Rb2MoCl4Br2 (space group I4/mmm) was studied in PET-OMat-S (machine-learned potential), where its bulk elastic modulus equals 10 GPa.
Within r²SCAN, Ba3 Cu2 O5 Sc2 Se2 (space group I4/mmm) is found to have an E_form of -2.63 eV/atom.
Within LDA, germanium monoselenide (space group R-3m) (+3.6% shear deformation between [1-100] and [11-20]) (remark: without LO-TO splitting) is found to have a highest optical phonon frequency at Γ of 254 cm-1. Experiment gives unstrained GeSe (gamma, hexagonal layered, P63mc) a highest zone-centre phonon of 269 cm⁻¹ (Raman spectroscopy).
Within GGA-PBEsol, Al1 Ba1 Ga1 O4 (space group Cc) is found to have a bulk elastic modulus of 83 GPa.
Within TASK, Ge1 O8 Zr3 (space group C2/m) is found to have a reciprocal of the direction-averaged inverse hole effective mass of 2.104 m_0.
As3 In5 S3 (space group Pmm2) was studied in r²SCAN, where its average electron effective mass equals 0.10 m_0.
Within HSE, Br4 Li1 Na1 Rb2 (space group P4mm) (remark: doubtful: the cell and its end members may not have kept one structure) is found to have a mixing energy relative to RbLiBr2 and RbNaBr2 in the P4/nmm structure of 3.980 meV atom⁻¹.
copper(II) selenite (space group P-1) (2 GPa) was studied in PBEsol+DMFT (remark: not the ground state), where its largest local d moment surviving at long times in the paramagnet equals 0.872 μ_B and its largest instantaneous d-shell magnetic moment equals 0.947 μ_B.